{"compound": "monoclinic ordered Ge0.5Si0.5O2", "space_group": "C2, no. 5", "method": "HSE06", "calculated least direct gap [eV]": 6.18}
{"compound": "hexagonal RuCoBa2O6", "space_group": "P63/mmc, no. 194", "method": "r²SCAN", "volume [Å³ per atom]": 13.3}
{"compound": "monoclinic Sm5Sr16K3SbAsS22", "space_group": "Cm, no. 8", "method": "r2SCAN+rVV10", "formation energy [eV per atom]": -2.31}
{"compound": "tetragonal AgPN2", "space_group": "I-42d, no. 122", "method": "HSE06", "calculated band gap [eV]": 3.37}
{"compound": "orthorhombic Ca3N2", "space_group": "Pbcn, no. 60", "method": "HSE06", "calculated band gap [eV]": 2.27, "measured": "Ca3N2 (α, anti-bixbyite, Ia-3): band gap = 1.55 eV"}
{"compound": "triclinic CoFeWTaGeSi", "space_group": "P1, no. 1", "method": "r²SCAN", "bulk modulus [GPa]": 226}
{"compound": "tetragonal Nb4SrC4", "space_group": "I4/m, no. 87", "method": "r²SCAN", "volume [Å³ per atom]": 14.4}
{"compound": "rhombohedral NiZnO2", "space_group": "R-3m, no. 166", "method": "r2SCAN+U", "density [g/cm³]": 6.86, "energy above competing phases [meV/atom]": 61}
{"compound": "tetragonal LaOBr", "space_group": "P4/nmm, no. 129", "method": "HSE06", "calculated band gap [eV]": 5.30, "measured": "band gap = 5.35 eV (powder, diffuse reflectance)"}
{"compound": "(01-18)-oriented rhombohedral AuCs2H2 surface", "space_group": "R-3m, no. 166", "method": "r2SCAN+rVV10", "surface energy [J/m²]": 0.09}
{"compound": "triclinic Tc2Ti15Pb2Ca13O48", "space_group": "P1, no. 1", "method": "r²SCAN", "density [g/cm³]": 4.79, "energy above competing phases [meV/atom]": 43, "cohesive energy [eV/atom]": 6.32}
{"compound": "(0001)-oriented hexagonal SnPd2Ba surface", "space_group": "P63/mmc, no. 194", "method": "r²SCAN", "surface energy [J/m²]": 0.77}
{"compound": "monoclinic Hf7Li8N12", "space_group": "C2/m, no. 12", "method": "LDA", "shear modulus [GPa]": 139, "Young's modulus [GPa]": 328}
{"compound": "(01-15)-oriented rhombohedral MgCa2Se2F2 surface", "space_group": "R-3m, no. 166", "method": "r²SCAN", "ionization energy [eV]": 4.99}
{"compound": "Mg2Hf3Zr2O12", "space_group": "P-1", "method": "r²SCAN", "bulk modulus [GPa]": 183}
{"compound": "Mg2Sc2Zr6C3N7", "space_group": "Cmmm", "method": "r²SCAN", "volume [Å³ per atom]": 12.0}
{"compound": "MgRe2N4", "space_group": "P63/mmc", "method": "r2SCAN, harmonic", "lowest optical phonon at Γ (negative if imaginary) by r2SCAN [cm⁻¹]": 21, "highest phonon at Γ without the LO shift by r2SCAN [cm⁻¹]": 890, "lowest phonon among the waves that double the cell (negative if imaginary) by r2SCAN [cm⁻¹]": 14, "most imaginary phonon (negative, or 0 if there is none) by r2SCAN [cm⁻¹]": 0, "top of the phonon spectrum by r2SCAN [cm⁻¹]": 890, "mean phonon frequency by r2SCAN [cm⁻¹]": 463}
{"compound": "tetragonal TaTlK3O3F3", "space_group": "I4mm, no. 107", "method": "DD-r2SCANH with spin-orbit coupling", "calculated band gap [eV]": 5.36}
{"compound": "triclinic Ti5Cu2O11", "space_group": "P-1, no. 2", "method": "r2SCAN+U", "formation energy [eV per atom]": -2.78}
{"compound": "orthorhombic U3ThC4", "space_group": "Cmmm, no. 65", "method": "r²SCAN", "formation energy [eV per atom]": -0.28}
{"compound": "(112)-oriented tetragonal AuPd5Ac2 surface", "space_group": "P4/mmm, no. 123", "method": "RPBE", "adsorption energy of H by RPBE [eV]": -0.59, "adsorption energy of OH by RPBE [eV]": -0.59, "adsorption energy of H less that of OH by RPBE [eV]": -0.01}
{"compound": "monoclinic Zn6HgO7", "space_group": "P21, no. 4", "method": "HSE06", "volume [Å³ per atom]": 12.6}
{"compound": "(0001)-oriented hexagonal Sn5Nb3Cs surface", "space_group": "P6/mmm, no. 191", "method": "r²SCAN", "surface energy [J/m²]": 0.18}
{"compound": "(11-22)-oriented hexagonal BeNi5Ge3 surface", "space_group": "P63/mcm, no. 193", "system": "no spin", "method": "r²SCAN", "surface energy [J/m²]": 1.18}
{"compound": "rhombohedral Sb2TeSe2", "space_group": "R-3m, no. 166", "method": "r2SCAN+rVV10", "shear modulus [GPa]": 21, "Young's modulus [GPa]": 53}
{"compound": "(21-31)-oriented rhombohedral PbO surface", "space_group": "R-3, no. 148", "method": "r²SCAN", "surface energy [J/m²]": 0.25}
{"compound": "(11-20)-oriented trigonal Ga3Ni2 surface", "space_group": "P-3m1, no. 164", "system": "no spin", "method": "r²SCAN", "surface energy [J/m²]": 1.41}
{"compound": "trigonal CrBeO4", "space_group": "P3121, no. 152", "method": "HSE06", "calculated least direct gap [eV]": 3.96}
{"compound": "(210)-oriented cubic Ta3LiO3 surface", "space_group": "Pm-3m, no. 221", "method": "r²SCAN", "surface energy [J/m²]": 1.44}
{"compound": "Ag2ZrCl6", "space_group": "P42/mnm", "system": "face: (0 0 1)", "method": "r2SCAN+rVV10", "mean surface energy of the equilibrium shape [J/m²]": 0.19, "share of the equilibrium shape on its main form of face [%]": 93, "flatness of the equilibrium shape": 1, "elongation of the equilibrium shape": 1.29, "sphericity of the equilibrium shape": 0.87, "formation energy of a 5 nm particle [eV per atom]": -1.454}
{"compound": "orthorhombic Ga4Mg8Ag3TlSe16", "space_group": "Imm2, no. 44", "method": "HSEsol", "calculated band gap [eV]": 1.48}
{"compound": "monoclinic Sn4Ni3", "space_group": "C2/m, no. 12", "method": "r²SCAN", "formation energy [eV per atom]": -0.17, "measured": "formation enthalpy = -168 kJ/mol"}